Cs2NaTaS4 (space group Fddd)
functional: HSE06 with spin-orbit coupling
excess of the least direct gap over the band gap by HSE06 with spin-orbit coupling: 0.00 eV
narrowing of HSE06's band gap by spin-orbit coupling: 0.00 eV

Rh3TeBr7 (space group P3m1)
functional: G0W0 with spin-orbit coupling
theoretical band gap: 1.96 eV

Cs2CuF4 (space group Cmce)
functional: HSE06
theoretical band gap: 5.05 eV

Hf2TaVO6 (space group P-1)
functional: PBE
density: 8.19 g/cm³
energy above competing phases: 202 meV/atom
cohesive energy: 7.19 eV/atom

K3GaF6 (space group Fm-3m)
functional: HSE06
theoretical band gap: 8.16 eV

NaNi3O6 (space group C2/m)
functional: r2SCAN+rVV10
remark: the magnetic order is undecided
largest atomic moment: 0.80 μB
magnetisation: 0.00 T
lead of parallel spins over the best other order: -1 meV per magnetic atom

YCuTe2 (space group R-3m)
functional: r2SCAN
density: 6.33 g/cm³
cohesive energy: 4.02 eV/atom

Rb3Mn2As2Cl (space group I4mm)
functional: r2SCAN+rVV10
largest atomic moment: 4.10 μB
magnetisation: 0.00 T
lead of parallel spins over the best other order: -332.2 meV per magnetic atom

(C2H4O)(Br2) (space group P-1)
functional: r2SCAN+D4
net magnetic moment: 0.00 μB/atom

Ta3CN (space group P6_3mc)
functional: r2SCAN
formation energy: -0.85 eV/atom

LaMgIrSi2 (space group I4/mmm)
functional: PBE
net magnetic moment: 0.00 μB/atom

BaMg(SO4)2 (space group C2/m)
functional: PBE
net magnetic moment: 0.00 μB/atom

RuCuZn2 (space group Fm-3m)
functional: r2SCAN
net magnetic moment: 0.00 μB/atom

V2CN (space group R-3m)
functional: PBE
density: 5.97 g/cm³
energy above competing phases: 122 meV/atom
cohesive energy: 6.70 eV/atom
states at Fermi level: 0.54 per eV per atom

Zr3Cu4Si6 (space group I4/mmm)
functional: PBE
volume: 15.2 Å³/atom
measured: volume 15.17 Å³/atom (diffraction)

Tl2CdSnTe4 (space group I-42m)
functional: r2SCAN+rVV10
density: 7.27 g/cm³
energy above competing phases: -16 meV/atom
cohesive energy: 2.80 eV/atom

Y4Pt3Hg (space group Pm)
functional: r2SCAN
shear modulus: 30 GPa
Young's modulus: 81 GPa

AgCu3TiS4 (space group P-43m)
functional: r2SCAN
electronic permittivity by r2SCAN: 7.55

Gd3Au3Bi4 (space group I-43d)
functional: r2SCAN
formation energy: -0.75 eV/atom

W2Co3Be (space group Cmcm)
functional: r2SCAN
formation energy: -0.03 eV/atom

Hf3Ga9Ge2 (space group P4/mmm)
functional: PBE
shear modulus: 36 GPa
Young's modulus: 95 GPa

Li2MgSnS4 (space group P2_1/c)
functional: r2SCAN
density: 2.57 g/cm³
energy above competing phases: 28 meV/atom
cohesive energy: 3.69 eV/atom

MoO3 (space group P31m)
functional: r2SCAN+rVV10
bulk modulus: 100 GPa

NaBF4 (space group I-4)
functional: r2SCAN
volume: 21.3 Å³/atom
measured: NaBF4 (Cmcm): volume 12.11 Å³/atom (diffraction)

FeO(OH) (space group P2_13)
functional: r2SCAN+U
largest atomic moment: 3.96 μB
magnetisation: 0.00 T
lead of parallel spins over the best other order: -151 meV per magnetic atom
measured: FeO(OH) (α (goethite), Pnma): ordered moment 4 μB (for Fe); FeO(OH) (goethite, Pnma): saturation magnetisation 0.0025 T (weak parasitic ferromagnetism, approximate)

CsRuO3 (space group P-6m2)
functional: r2SCAN+rVV10
formation energy: -1.39 eV/atom

FeAuF4 (space group C2/m)
functional: r2SCAN with spin-orbit coupling in second variation
orbital moment of the most magnetic atom in r2SCAN: 0.013 μB

Li2NiF5 (space group P2/m)
functional: r2SCAN+U
density: 3.31 g/cm³
energy above competing phases: 72 meV/atom

Ra2LaOsO6 (space group Fm-3m)
functional: HSE06
net magnetic moment: 0.00 μB/atom

MnO2 (space group Fd-3m), element: Na
functional: the filling of voids (a learned potential's choice of filling)
Na atoms taken up per formula unit: 0.5

GdAg3 (space group Pm-3m)
functional: r2SCAN
theoretical band gap: 0.00 eV

CeAl2C2 (space group P-3m1)
functional: r2SCAN
largest atomic moment: 0.67 μB
size of the spin polarisation at Fermi level: 0.0 %